Simulation summary

1. monoclinic Cl₂FeP₂Ti₂ [Cm]: DFT-PBEsol (remark: doubtful) density of states within about 0.2 eV of the Fermi level 0.700 states/eV per atom
2. orthorhombic ordered Si₀.₇₅Ge₀.₂₅O₂ [Immm]: rigid-ion Morse (force field) energy of mixing from SiO2 and GeO2 in the P42/mnm structure 13.33 meV/atom
3. rhombohedral ordered AgCl₀.₅Br₀.₅(112̄0) [R3̄m], 5.9 Å thick film: HSE06@PBE ionization energy 6.50 eV
4. monoclinic ordered Si₀.₅Ge₀.₂₅Sn₀.₂₅ [Pm], +1.5% biaxial epitaxial strain on (010), i.e. {11-20} referred to the hexagonal parent cell: DFT-PBE lattice constant a 7.239 Å, lattice constant b 4.094 Å, lattice constant c 7.274 Å
5. cubic CGeSn₁₄ [F4̄3m]: rSCAN (remark: doubtful: it includes the strain energy of another functional's geometry) formation energy 0.23 eV/atom
6. In2AlAs2Sb [Imm2]: DFT-PBEsol formation energy -0.17 eV/atom
7. cubic KH (potassium hydride) [Fm3̄m], (001) facet, 22.4 Å thick film: DFT-PBEsol distance between the film's outermost nuclei 19.64 Å, shortest distance between two atoms 2.776 Å
8. monoclinic ordered InTe₀.₅Se₀.₅ [Cm], isolated sheet, 1L nanosheet: r2SCAN+D3(BJ) (remark: doubtful) electron affinity 4.00 eV
9. TaSiC2 [P3m1], Ti substituting for Ta (site 1 of 2), under +1.5% of biaxial strain in the (0001) plane (on the ordered crystal's own axes), 1 in 8: DFT-PBE density of states within about 0.4 eV of the Fermi level 0.236 states/eV per atom
10. Ti2Ag [I4/mmm], (110) surface, 12.1 Å film: DFT-r2SCAN work function 3.83 eV
11. Ta2Nb3N5 [Amm2], C substituting for N (site 1 of 3), 10% C: DFT-PBE (remark: doubtful) density of states within about 0.4 eV of the Fermi level 0.223 states/eV per atom
12. bronze-phase titanium dioxide(001), 12.7 Å thick film: DFT-PBE electron affinity 4.42 eV; vs lab value: TiO2 (rutile, P42/mnm): electron affinity = 4 eV (single crystal, derived from Au barrier height, assuming effective mass 9 m0, Au Schottky barrier)
13. rhombohedral Bi₂FeO₆Ru [R3]: DFT-r2SCAN density of states within about 0.4 eV of the Fermi level 0.502 states/eV per atom, spin polarisation near the Fermi level -9.46 %, largest spin moment on one atom 3.933 μB
14. L10 CuNi(110) [P4/mmm], 14.2 Å thick film: SevenNet-0 (machine-learned potential) surface energy 1.68 J/m2
15. rhombohedral K₄P₂Zn(112̄0) [R3̄m], 14.2 Å thick film: DFT-r2SCAN ionization energy 2.81 eV
16. cubic Al (aluminum) [Fm3̄m], (111) facet, 20.9 Å thick film: DFT-PBEsol mean distance to the nearest neighbour 2.841 Å, distance between the film's outermost nuclei 18.63 Å, shortest distance between two atoms 2.840 Å
17. monoclinic Al₅AsGaPSb₄ [Pm]: DFT-PBE mean distance from As to its 4 nearest neighbours 2.532 Å, mean distance from Sb to its 4 nearest neighbours 2.665 Å
18. SnGeS3Se [P3m1], neutral Ge-on-Se antisite, 24-atom cell: DFT (LDA) calculated gap between filled and empty levels 0.000 eV
19. rhombohedral ordered Si₀.₅Ge₀.₅ [R3m], neutral Ge_Si center (next to 1 Ge and 3 Si), in-plane biaxial strain of +0.5%, (0001) orientation (pseudocubic {111}), 32-atom simulation cell: HSE06@PBE calculated widest gap near the Fermi level 0.976 eV, calculated gap between filled and empty levels 0.976 eV; vs lab value: Si0.5Ge0.5 (alloy, amorphous): optical gap = 1.45 eV (film, hydrogenated a-Si,Ge:H, about 50 at.% Ge, glow discharge, Tauc plot)
20. trigonal Mo₂PtS₈Ti [P3m1], neutral S_Mo center (site 1 of 2), 36-atom supercell, referenced to the pure elements: PBE+D3(BJ) formation energy 5.83 eV
21. orthorhombic TaW [Cmmm]: DFT-PBE formation energy -0.05 eV/atom
22. rhombohedral ordered In₀.₅Al₀.₅Sb(112̄0) [R3m], 6.7 Å thick film: DFT-PBEsol ionization energy 4.68 eV
23. triclinic Nb₂Se₃ [P1̄], neutral V_Se center (5-fold site), supercell size: 30 atoms, chemical potential limit: Se-rich: PET-OMAD-S (machine-learned potential) formation energy 3.41 eV
24. W3MoS6Se2 [Cm], sheet, 2 layers: HSE06@PBE (remark: doubtful) ionization energy 4.99 eV
25. trigonal Ag₆AsNa₃P₅Sc₃ [P3]: PET-MAD-S 1.6 (machine-learned potential) shear modulus (Hill average) 35.57 GPa, Young's modulus (Hill average) 90.74 GPa, highest zone-centre vibration of the computed cell 292.1 cm⁻¹, energy of mixing from NaScAg2As2 and NaScAg2P2 in the P-62m structure 2.501 meV/atom, Poisson's ratio (Hill average) 0.276, longitudinal speed of sound in a polycrystal 4.618 km/s
26. Ti3CN2 [Immm]: DFT-PBE density of states within about 0.2 eV of the Fermi level 0.360 states/eV per atom
27. tetragonal CuO₂Sn [P4mm], isolated sheet, 3 layers thick: DFT (LDA) (remark: doubtful) work function 5.38 eV
28. orthorhombic B₄YZr [Immm]: SevenNet-0 (machine-learned potential) bulk modulus 194 GPa
29. Ni2AsSb [P-6m2]: DFT-r2SCAN volume 15.7 Å³/atom
30. rhombohedral Al₃As₃GaP(112̄0) [R3m], 10.0 Å thick film: DFT-PBE calculated band gap 0.84 eV
31. trigonal C₃Ge₃Si₈Sn₂ [P3m1]: DFT (LDA) density of states within about 0.4 eV of the Fermi level 0.212 states/eV per atom
32. rock-salt PbSe [Fm-3m], (001) surface, 15.3 Å film: HSE03 calculated band gap 0.97 eV; vs lab value: bulk PbSe (Fm-3m): band gap = 0.26 eV (295 K, optical absorption edge)